CoCr2O4 spinel by vdW-DF3-opt2 → volume 10.1 Å³ per atom [observed: volume 10.34 Å³/atom (diffraction)]
BaSn2S5 (Pccn) by HSEsol → volume 24.9 Å³ per atom [observed: volume 25.21 Å³/atom (293 K, diffraction)]
TaCl4 (C2/m) by GGA-PBEsol → volume 26.8 Å³ per atom [observed: volume 24.57 Å³/atom (diffraction)]
tetragonal Cs5 P5 Se12 (P-4) by LAK → volume 35.2 Å³ per atom [observed: volume 33.46 Å³/atom (292 K, diffraction)]
cubic As2 Cd4 I3 (Pa-3) by r2SCAN+D3 → volume 30.7 Å³ per atom [observed: volume 30.46 Å³/atom (diffraction)]
trigonal F6 Rb2 Zr1 (P-3m1) by RPBE → volume 20.8 Å³ per atom [observed: volume 17.60 Å³/atom (diffraction)]
ilmenite (FeTiO3) by GGA-PBEsol → volume 10.1 Å³ per atom [observed: volume 10.53 Å³/atom (diffraction)]
Ca1 O1 by vdW-DF-cx → volume 13.6 Å³ per atom [observed: volume 13.95 Å³/atom (298 K, diffraction)]
perovskite KZnF3 (Pm-3m) by GGA-PBEsol → volume 13.3 Å³ per atom [observed: volume 13.29 Å³/atom (diffraction)]
rocksalt TaC (Fm-3m) by vdW-DF3-opt2 → volume 11.1 Å³ per atom [observed: volume 11.04 Å³/atom (diffraction)]
L12 Fe3Pt (Pm-3m) by PBE0 → volume 13.5 Å³ per atom [observed: volume 12.97 Å³/atom (diffraction)]
cubic Cd2 O7 Re2 (Fd-3m) by revPBE+D3 → volume 12.4 Å³ per atom [observed: volume 12.13 Å³/atom (diffraction)]
tetragonal Ba1 Mn2 Sb2 (I4/mmm) by r2SCANh → volume 28.8 Å³ per atom
W by vdW-DF2 → volume 17.0 Å³ per atom [observed: volume 15.85 Å³/atom (298 K, diffraction)]
α-quartz GeO2 (P3121) by HSE06+D3 → volume 13.4 Å³ per atom [observed: volume 13.54 Å³/atom (298 K, diffraction)]
millerite (NiS) (R3m) by vdW-DF3-opt2 → volume 13.6 Å³ per atom [observed: volume 13.96 Å³/atom (diffraction)]